{"formula": "Cs2RbNbOF5", "sg": "I4mm", "case": "-1% biaxial strain in the (100) plane", "xc": "LDA", "cell volume per atom [Å³ per atom]": 18.9}
{"formula": "high-temperature tetragonal La2NiO4", "case": "(001) plane strained biaxially by +1%", "xc": "r²SCAN", "mean density of states in a window of roughly ±0.2 eV centred on E_F [states/eV per atom]": 0.020, "maximum spin magnetic moment on a single atom [μB]": 1.666, "ΔE vs. the undeformed cell [meV/atom]": 1.713, "⟨σ_∥⟩ (tension positive) [GPa]": 2.448, "experiment": "unstrained La2NiO4 (P42/ncm): ordered moment = 1.7 μB (for Ni, roughly)"}
{"formula": "CoSnAl2", "sg": "Cmcm", "xc": "GGA-PBEsol", "cell volume per atom [Å³ per atom]": 15.8}
{"formula": "NaAlSSe", "sg": "R3m", "xc": "SevenNet-0 (machine-learned potential)", "VRH shear modulus G [GPa]": 30.12, "aggregate Young's modulus Y (VRH) [GPa]": 77.17, "C11 [GPa]": 110.8, "C12 [GPa]": 45.35, "C13 [GPa]": 29.46, "C33 [GPa]": 101.0}
{"formula": "La3Au2", "sg": "I4/mmm", "xc": "LDA (VWN)", "mean density of states in a window of roughly ±0.2 eV centred on E_F [states/eV per atom]": 1.056}
{"formula": "ordered Hg0.5Mg0.5Se", "sg": "R3m", "case": "in the HgMgS2 lattice", "xc": "PET-OMat-S (machine-learned potential)", "remark": "without LO-TO splitting", "top zone-centre optical mode [cm⁻¹]": 334}
{"formula": "Ti2W5", "sg": "C2/m", "xc": "EAM (force field)", "VRH shear modulus G [GPa]": 117.9, "aggregate Young's modulus Y (VRH) [GPa]": 301.4, "Poisson's ratio (Hill)": 0.278, "longitudinal sound speed in the polycrystalline material [km s⁻¹]": 5.099, "speed of sound (shear waves, polycrystal) [km s⁻¹]": 2.827, "Debye temperature from elastic constants [K]": 369.6}
{"formula": "Se2S", "sg": "P1", "xc": "N12-SX", "conduction-band effective mass [mₑ]": 0.51}
{"formula": "ordered Ga0.5Al0.5P0.5Sb0.5", "sg": "Pmc2_1", "xc": "WC", "cell volume per atom [Å³ per atom]": 24.4}
{"formula": "Ru4Cu3Ag2", "sg": "Imm2", "xc": "PET-OMat-S (machine-learned potential)", "cell volume per atom [Å³ per atom]": 14.1}
{"formula": "Fe3Co4Ni3", "sg": "P3m1", "xc": "MACE-MPA-0 (machine-learned potential)", "remark": "without LO-TO splitting", "top zone-centre optical mode [cm⁻¹]": 265}
{"formula": "Sn3Pb3C4Ge2", "sg": "Pmm2", "xc": "r²SCAN", "mean density of states in a window of roughly ±0.4 eV centred on E_F [states/eV per atom]": 0.140}